{"compound": "rock-salt LaS", "space_group": "Fm-3m", "method": "PBEsol", "density of states within about 0.2 eV of the Fermi energy [states/eV per atom]": 0.558, "average band velocity magnitude at E_F [10⁵ m/s]": 7.068, "G_VRH [GPa]": 43.45, "isotropic Young's modulus in the Voigt–Reuss–Hill (VRH) scheme [GPa]": 112.3, "elastic modulus C11 [GPa]": 221.1, "elastic modulus C12 [GPa]": 24.61}
{"compound": "YB6 (yttrium hexaboride)", "space_group": "Pm-3m", "system": "pressurized to 10 GPa", "method": "PBEsol", "density of states within about 0.2 eV of the Fermi energy [states/eV per atom]": 0.115}
{"compound": "CSi3", "space_group": "P3m1", "method": "PBEsol", "density of states within about 0.2 eV of the Fermi energy [states/eV per atom]": 0.238, "average band velocity magnitude at E_F [10⁵ m/s]": 5.725}
{"compound": "WPdSi", "space_group": "F-43m", "method": "RPBE", "density of states within about 0.2 eV of the Fermi energy [states/eV per atom]": 1.808, "average band velocity magnitude at E_F [10⁵ m/s]": 2.175}
{"compound": "Cu3Au-type HfRh3", "method": "LAK", "density of states within about 0.2 eV of the Fermi energy [states/eV per atom]": 0.830, "average band velocity magnitude at E_F [10⁵ m/s]": 4.522}
{"compound": "intermetallic WRu2", "space_group": "I4/mmm", "method": "r2SCAN", "density of states within about 0.2 eV of the Fermi energy [states/eV per atom]": 1.176, "average band velocity magnitude at E_F [10⁵ m/s]": 4.351, "directionally averaged bare plasma frequency [eV]": 7.429, "free-carrier plasma energy in the ab plane [eV]": 7.924, "intraband plasma frequency ω_p (E ∥ c) [eV]": 6.325, "ρ_0λ averaged over transport directions [10⁻¹⁶ Ω m²]": 5.037}
{"compound": "A15 V3Sn", "space_group": "Pm-3n", "method": "r2SCAN", "density of states within about 0.2 eV of the Fermi energy [states/eV per atom]": 1.293}
{"compound": "Au", "space_group": "Fm-3m", "method": "PBE", "density of states within about 0.2 eV of the Fermi energy [states/eV per atom]": 0.294, "average band velocity magnitude at E_F [10⁵ m/s]": 13.12, "G_VRH [GPa]": 20.73, "isotropic Young's modulus in the Voigt–Reuss–Hill (VRH) scheme [GPa]": 59.37, "elastic modulus C11 [GPa]": 162.1, "elastic modulus C12 [GPa]": 138.5, "experiment": "shear modulus 27 GPa (approximate value), Young's modulus 77 GPa (298 K, commercially pure), C11 190 GPa, C12 157 GPa (fcc)"}
{"compound": "Mo (molybdenum)", "method": "r2SCAN", "density of states within about 0.2 eV of the Fermi energy [states/eV per atom]": 0.564, "average band velocity magnitude at E_F [10⁵ m/s]": 8.256}
{"compound": "delta-Al3Ni2", "space_group": "P-3m1", "system": "[0001] axis strained uniaxially by +3%", "method": "PBEsol", "density of states within about 0.2 eV of the Fermi energy [states/eV per atom]": 0.265, "directionally averaged bare plasma frequency [eV]": 5.309, "free-carrier plasma energy in the ab plane [eV]": 5.720, "intraband plasma frequency ω_p (E ∥ c) [eV]": 4.373, "ρ_0λ averaged over transport directions [10⁻¹⁶ Ω m²]": 13.77, "ρλ figure of merit for basal-plane transport [10⁻¹⁶ Ω m²]": 11.96}
{"compound": "Ir (iridium)", "system": "[001], [110] shear strain component = +5.4%", "method": "WC", "density of states within about 0.2 eV of the Fermi energy [states/eV per atom]": 0.913, "average band velocity magnitude at E_F [10⁵ m/s]": 7.815, "directionally averaged bare plasma frequency [eV]": 10.77, "ρ_0λ averaged over transport directions [10⁻¹⁶ Ω m²]": 3.646, "experiment": "Ir (Fm-3m): product of resistivity and mean free path 3.8 10⁻¹⁶ Ω m² (film, 295 K, by Fuchs' model, Fuchs-Sondheimer fit of resistivity against thickness)"}
{"compound": "Li", "space_group": "Fm-3m", "system": "+3.6% biaxial strain in the (110) plane", "method": "PBEsol", "density of states within about 0.2 eV of the Fermi energy [states/eV per atom]": 0.488, "average band velocity magnitude at E_F [10⁵ m/s]": 8.113, "directionally averaged bare plasma frequency [eV]": 6.530, "ρ_0λ averaged over transport directions [10⁻¹⁶ Ω m²]": 9.853, "mean in-plane stress (negative in compression) [GPa]": 0.869, "experiment": "unstrained Li (Im-3m): plasma energy 6.4 eV (Drude fit to optical data)"}